{"formula": "ordered Ca2NCl0.5I0.5", "sg": "No. 187", "case": "-3% uniaxial strain along [11-20]", "xc": "r2SCAN0", "theoretical electronic band gap [eV]": 4.25}
{"formula": "MgO", "sg": "Fm-3m", "case": "+1.6% uniaxial strain along [110], other dimensions held", "experiment": "unstrained MgO (Fm-3m): band gap 7.6 eV", "xc": "GW (G0W0@r2SCAN)", "theoretical electronic band gap [eV]": 7.49}
{"formula": "CsYSnCl6", "sg": "No. 149", "xc": "r2SCAN+SOC", "theoretical electronic band gap [eV]": 4.08}
{"formula": "ordered Al0.25In0.75N", "sg": "No. 215", "xc": "HSE06", "theoretical electronic band gap [eV]": 1.54}
{"formula": "YAlPAs", "sg": "No. 9", "xc": "HSE06", "theoretical electronic band gap [eV]": 0.34}
{"formula": "ordered ZnSnAs1.5Sb0.5", "sg": "No. 5", "xc": "HISS", "theoretical electronic band gap [eV]": 0.86}
{"formula": "BaAg2SiSe2Te2", "sg": "No. 5", "xc": "HSE06", "theoretical electronic band gap [eV]": 1.24}
{"formula": "Mn2GaB6", "sg": "No. 166", "case": "on the lattice of Al2GaB6", "xc": "HSE06", "theoretical electronic band gap [eV]": 0.00}
{"formula": "1T-hafnium diselenide", "sg": "No. 164", "case": "+4.5% shear strain between [1-100] and [0001]", "experiment": "unstrained HfSe2 (P-3m1): band gap 1.1 eV", "xc": "GLLB-SC", "theoretical electronic band gap [eV]": 1.12}
{"formula": "FeGa2Te4", "sg": "P-42m", "case": "-2.4% uniaxial strain along [001]", "xc": "WC", "remark": "not the ground state", "theoretical electronic band gap [eV]": 0.00}
{"formula": "Sc4P3N", "sg": "Pm-3m", "xc": "HSE06", "theoretical electronic band gap [eV]": 0.00}
{"formula": "CsTlCu2Br3Cl", "sg": "No. 1", "case": "+2.4% biaxial strain in the (001) plane, other dimensions held", "xc": "r2SCAN", "theoretical electronic band gap [eV]": 2.79}
{"formula": "Hf3S4Te2", "sg": "No. 12", "case": "-1% biaxial strain in the (100) plane", "xc": "HSE06+D3(BJ)", "theoretical electronic band gap [eV]": 0.00}
{"formula": "CaLaPd2As2", "sg": "No. 164", "case": "+3.6% uniaxial strain along [11-20]", "xc": "HSE12s+SOC", "theoretical electronic band gap [eV]": 0.00}
{"formula": "Pd5In", "sg": "No. 187", "xc": "optPBE-vdW", "theoretical electronic band gap [eV]": 0.00}
{"formula": "ordered Cd0.75Zn0.25Se", "sg": "No. 160", "xc": "r2SCAN+D4", "theoretical electronic band gap [eV]": 1.09}
{"formula": "CdSbO2F", "sg": "No. 11", "xc": "LDA", "theoretical electronic band gap [eV]": 2.07}
{"formula": "Si6CSn2Ge3", "sg": "C2", "case": "+0.8% biaxial strain in the (001) plane", "xc": "r2SCAN", "remark": "doubtful: the gap is so narrow that the bands may be crossed or inverted", "theoretical electronic band gap [eV]": 0.08}
{"formula": "RbK2ScCl6", "sg": "No. 148", "case": "+0.5% uniaxial strain along [11-20]", "xc": "vdW-DF3-opt1", "theoretical electronic band gap [eV]": 4.13}
{"formula": "Sb2O2S", "sg": "No. 11", "xc": "rVV10", "theoretical electronic band gap [eV]": 1.64}
{"formula": "HfMn2O6", "sg": "P-31m", "xc": "mTASK", "remark": "not the ground state", "theoretical electronic band gap [eV]": 1.90}
{"formula": "Fr2NaGaCl6", "sg": "Fm-3m", "xc": "PBEsol", "theoretical electronic band gap [eV]": 2.76}
{"formula": "BaCaC4N4S4", "sg": "C2", "xc": "rev-vdW-DF2", "theoretical electronic band gap [eV]": 3.50}
{"formula": "VSn", "sg": "No. 65", "xc": "HSE06", "theoretical electronic band gap [eV]": 0.00}